Computed values

PBEsol+SOC predicts that WGeSi (I4mm) (at a pressure of 3 GPa) has a density of states within about 0.2 eV of the Fermi level of 0.145 states/eV per atom. r2SCAN predicts that the Th-Co-Ga compound ThCoGa₄ (Cmcm) (uniaxial strain ∥ [001]: -1.5%) has a lattice constant a of 4.167 Å, a lattice constant b of 15.66 Å, a lattice constant c of 6.457 Å, a density of 8.986 g/cm³, a mean distance to the nearest neighbour of 2.546 Å and a shortest distance from Ga to its first shell of neighbours of 2.307 Å. BLYP gives ordered Hg₀.₈Zn₀.₂Se (R3m) ((0001)-plane biaxial strain: +1%, cell clamped out of plane) an energy relative to the unstrained cell of 2.226 meV/atom and a mean in-plane stress, positive in tension of 1.129 GPa. revTPSS gives LiSn3O4 (Cmmm) (at 20 GPa) (remark: doubtful: it relaxed to a cell whose proportions differ from the given one's by over 8%) a density of states within about 0.2 eV of the Fermi level of 0.267 states/eV per atom. PBEsol predicts that ordered Ta₀.₅Nb₀.₅N (P3m1) (at a pressure of 5 GPa) has a volume of 12.6 Å³/atom. BLYP gives hexagonal ZnTe (P6₃mc) a computed smallest direct gap of 1.219 eV. In experiments on ZnTe (P63mc), the band gap is 2.3 eV (nanostructure, micro-photoluminescence of single nanowires at room temperature). r2SCAN predicts that the lanthanum lutetium titanium oxide LaLuTi₂O₆ (P4/mmm) has a density of states within about 0.2 eV of the Fermi level of 0.412 states/eV per atom. PBE gives In2Ga2P3Sb (Amm2) (-1.6% uniaxial strain along [100]) a lattice constant a of 4.116 Å, a lattice constant b of 8.324 Å, a lattice constant c of 11.99 Å, a density of 4.718 g/cm³, a mean distance to the nearest neighbour of 2.487 Å and a shortest distance from P to its first shell of neighbours of 2.406 Å. PBE predicts that B2 LiAu has a formation energy of -0.54 eV/atom. r2SCAN+rVV10 predicts that ScGe₂TaO₆ (Pmm2) (remark: doubtful: it includes the strain energy of another functional's geometry) has a formation energy of -2.40 eV/atom. HSE06@PBE predicts that InAlN2 (P3m1) (on the lattice of GaAlN2) has a computed smallest direct gap of 2.777 eV. As measured, Al0.5In0.5N (alloy, wurtzite, P63mc) has an optical gap of 2.56 eV (film, sputtered on sapphire, degenerate n-type 10^20-10^21 cm-3, Burstein-Moss shifted). PBEsol gives a free-standing 2D crystal of WSeTe a formation energy of -0.24 eV/atom.